Simulation summary

According to HSE06+D3(BJ), Br1 S11 Ta6 in #157 (intermediate pair) (remark: doubtful: it includes the strain energy of another functional's geometry) has a pairwise interaction energy ΔE_int (positive = repulsive) of -0.334 eV.
According to WC, TaW3Nb in Fmm2 has an electronic density of states near the Fermi level (within about 0.4 eV) of 0.590 states/eV per atom.
According to HSE06 hybrid DFT, the (001) surface plane of calcium copper oxide CaCuO2 in #63 (7.7 Å thick film) has a calculated bandgap of 1.09 eV. As measured, bulk CaCuO2 (P4/mmm) has a band gap of 1.5 eV.
According to GGA-PBEsol, gold incorporated on the silver sublattice (AuAg) (next to 6 Ag and 6 Co) in Co5Ag3 intermetallic in #1 (substitution level 1/12) has a substitution energy of -0.34 eV.
According to r²SCAN+rVV10, Ge1 Se1 in #44 has a V/N of 25.3 Å³/atom. In experiments on Ge1 Se1 (Pnma), the volume is 22.57 Å³/atom (diffraction).
According to SG4, Ti5ReMo2 intermetallic in #25 has a V/N of 15.7 Å³/atom.
According to GGA-PBEsol, a neutral zinc-on-silver antisite (ZnAg) in Mg3Y3Ag2Zn intermetallic in #157 (27-atom cell, μi = μi(pure element)) has an E_form of 0.06 eV.
At the HISS+SOC level, Cs2GeBr6 in Fm-3m shows a me* of 0.50 m_0.
According to DFT-LDA, the (100) surface plane of neptunium gold silicide NpAu2Si2 in #139 (4.2 Å thick film) (remark: doubtful: it includes the strain energy of another functional's geometry) has a γ_surf of 1.48 J m⁻².
At the GGA-PBEsol level, titanium incorporated on the scandium sublattice (TiSc) (next to 1 As, 3 P and 2 S) in As2 P3 S1 Sc6 in #2 (substitution level 1/18) shows an electronic density of states near the Fermi level (within about 0.4 eV) of 0.259 states/eV per atom.
According to BEEF-vdW, the (110) surface of La5AgIn4 in P4/mmm (10.4 Å film) (remark: doubtful: it includes the strain energy of another functional's geometry) has a γ_surf of 0.77 J m⁻².
According to HSE06+D3(BJ), antimony incorporated on the sulfur sublattice (SbS) (site 7 of 8) in titanium tin sulfide TiSn3S8 in #156 (substitution level 1/24) (remark: doubtful: a missing or small moment may come from starting with too little spin, or none) has a calculated largest Eg near the Fermi energy of 0.259 eV, a calculated energy gap between occupied and unoccupied states of 0.000 eV, a total spin magnetic moment of the cell of 0.000 μB and a max. atomic spin moment ms of 0.000 μB.
According to GW (G₀W₀@r²SCAN), an As2 Ga3 P1(100) slab in #5 (5.9 Å thick film) has a calculated direct gap Eg,dir of 1.349 eV.
At the r2SCAN meta-GGA level, the silver bismuth zirconium sulfide Ag3Bi3ZrS8 in #166 shows a directional harmonic mean hole mass ⟨1/mh*⟩⁻¹ of 0.248 m_0.
At the r2SCAN meta-GGA level, ordered Hf1.5Ti1.5MoN4 in #10 (remark: doubtful: the cell and its end members may not have kept one structure) shows an enthalpy of mixing ΔH_mix from the R-3m end members Ti3MoN4 and Hf3MoN4 of 12.84 meV/atom.
At the r²SCAN+SOC level, the (100) surface plane of TiMo2Al2 intermetallic in #127 (10.1 Å thick film) shows a workfunction of 4.22 eV.
According to DFT-LDA, a neutral In vacancy (site 4 of 4) in In4Al4PAs7 in R3m (48-atom cell, from the pure elements) (remark: doubtful: it includes the strain energy of another functional's geometry) has an E_form of 3.23 eV.
According to r2SCAN meta-GGA, the yttrium tin carbide Y3SnC in #166 has an electronic density of states near the Fermi level (within about 0.4 eV) of 0.413 states/eV per atom.
At the r²SCAN+SOC level, a neutral Ag vacancy (next to 8 Ag and 4 Au) in AuAg2 in I41/amd (24-atom cell) shows an electronic density of states near the Fermi level (within about 0.4 eV) of 0.294 states/eV per atom.
According to MS0, the (100) surface plane of MoCo3 intermetallic in #59 (8.0 Å thick film) (remark: doubtful: it includes the strain energy of another functional's geometry) has a γ_surf of 2.51 J m⁻².
According to SevenNet-0 (machine-learned potential), Na substituting for Ga in chalcopyrite CuGaSe2 in I-42d (1 in 10) has a substitution energy of 0.18 eV.
According to HSE06 hybrid DFT, a Pb1 Se2 Sn2 Te1(11-20) slab in #156 (6.5 Å thick film) has a γ_surf of 0.33 J m⁻².
According to HSE06 hybrid DFT, a neutral native cadmium interstitial (Cd_i) in cadmium indium oxide Cd2In2O5 in #160 (36-atom cell, μi = μi(pure element)) (remark: doubtful: it includes the strain energy of another functional's geometry) has an E_form of 2.95 eV.
According to r²SCAN+rVV10, the (11-20) surface of Sc4Cu2ZnAl in R-3m (7.0 Å film) has a γ_surf of 1.56 J m⁻².